Calculations on cubic Ca2HgSi (Fm-3m, cubic) with r2SCAN meta-GGA yield a volume of 24.9 Å³ per atom.

With HSE06 hybrid DFT, we obtain for orthorhombic Lu2Cd2O5 (Cmcm, orthorhombic) a volume of 13.3 Å³ per atom.

Calculations on triclinic Lu2Hf5O13 (P-1, triclinic) with r²SCANh yield a volume of 11.7 Å³ per atom.

Calculations on cubic Sc2Ti2As3 (I2_13, cubic) with DFT (PBEsol) yield a volume of 17.1 Å³ per atom.

Calculations on LiPO3 (C2221) with r²SCAN0 yield a volume of 11.7 Å³ per atom. In experiments on LiPO3 (P21/c), the volume is 11.91 Å³/atom (diffraction).

With r2SCAN meta-GGA, we obtain for cubic LiCaAuGe (F-43m, cubic) a volume of 19.9 Å³ per atom.

Calculations on orthorhombic K3WOHS4 (Pmn2_1, orthorhombic) with r²SCAN+rVV10 yield a volume of 24.2 Å³ per atom.

With DFT (PBE), we obtain for B1 lithium bromide a volume of 20.9 Å³ per atom. Experiment gives it a volume of 20.81 Å³/atom (diffraction).

With DFT (PBE), we obtain for orthorhombic iridium pentafluoride (IrF5) (Cmcm, orthorhombic) a volume of 20.6 Å³ per atom.

With DFT (PBE), we obtain for Ca4Be5B2N8 (P1) (no spin) a volume of 10.8 Å³ per atom.

With r2SCAN meta-GGA, we obtain for cubic Fe2MoGa (Fm-3m, cubic) a volume of 13.1 Å³ per atom.

Calculations on monoclinic Sr24P13N35 (Cm, monoclinic) with HSE06 hybrid DFT yield a volume of 14.7 Å³ per atom.

With r2SCAN meta-GGA, we obtain for BiGaO3 (R3c) a volume of 12.2 Å³ per atom.

With HSE06 hybrid DFT, we obtain for RbSrF3 (R-3) a volume of 22.2 Å³ per atom.

With r2SCAN meta-GGA, we obtain for Zr3C2 (Fddd) a volume of 15.7 Å³ per atom.

With r²SCAN+rVV10, we obtain for Hg2InGa3Te8 (P-4) a volume of 32.5 Å³ per atom.

Calculations on hexagonal SrHgTl (P6_3mc, hexagonal) with r2SCAN meta-GGA yield a volume of 29.8 Å³ per atom.

With r²SCAN+U, we obtain for NiHPO4·H2O (Cmc21) a volume of 10.1 Å³ per atom.

Calculations on orthorhombic Na2PdH3 (Cmmm, orthorhombic) with HSE06 hybrid DFT yield a volume of 15.0 Å³ per atom.

With r2SCAN meta-GGA, we obtain for Hf2Zr2Zn3Ga (Fmmm) a volume of 18.1 Å³ per atom.

With r2SCAN meta-GGA, we obtain for tetragonal Gd3Ga2 (P4/mbm, tetragonal) a volume of 26.0 Å³ per atom. In experiments on Gd3Ga2 (I4/mcm), the volume is 25.62 Å³/atom (diffraction).

Calculations on trigonal tricalcium tungstate (Ca3WO6) (P-31c, trigonal) with r²SCAN+U yield a volume of 14.2 Å³ per atom. As measured, Ca3WO6 (P21/c) has a volume of 12.91 Å³/atom (diffraction).

With DFT (PBE), we obtain for tetragonal Sc2MnCo (I4/mmm, tetragonal) a volume of 16.4 Å³ per atom.

Calculations on cubic Th3CdN (Pm-3m, cubic) with r2SCAN meta-GGA yield a volume of 25.1 Å³ per atom.

Calculations on rhombohedral BiCmBr6 (R3, rhombohedral) with r²SCAN+rVV10 yield a volume of 35.5 Å³ per atom.

With r2SCAN meta-GGA, we obtain for LaSbOSe2 (P21/m) a volume of 25.0 Å³ per atom.

With r²SCAN+U, we obtain for tetragonal K3Ti2V2F13 (I4/mmm, tetragonal) a volume of 13.4 Å³ per atom.

With r²SCAN+rVV10, we obtain for monoclinic CoPt4SnSe12 (C2/m, monoclinic) a volume of 21.4 Å³ per atom.

With r2SCAN meta-GGA, we obtain for orthorhombic TcAlSi (Fdd2, orthorhombic) a volume of 13.3 Å³ per atom.

Calculations on monoclinic dimanganese trioxide (Mn2O3) (C2/c, monoclinic) with r²SCAN+U+rVV10 yield a volume of 10.3 Å³ per atom. Measurements on Mn2O3 (Ia-3) find a volume of 10.44 Å³/atom (diffraction).

With r²SCAN+rVV10, we obtain for triclinic BaIn3S5Cl (P1, triclinic) a volume of 26.4 Å³ per atom.

Calculations on orthorhombic LuFeSi (Pnma, orthorhombic) with DFT (PBEsol) yield a volume of 15.2 Å³ per atom.